Benchmark for Na2H4AlO4Cl (P4/nmm)

Lattice constant c. Calculations give 4.947 Å with GGA-PBEsol and 4.999 Å with r²SCAN. Experiment gives 5.059 Å (single crystal, single-crystal X-ray diffraction).

Lattice constant a. Calculations give 7.509 Å with r²SCAN and 7.549 Å with GGA-PBEsol. Experiment gives 7.541 Å (single crystal, single-crystal X-ray diffraction).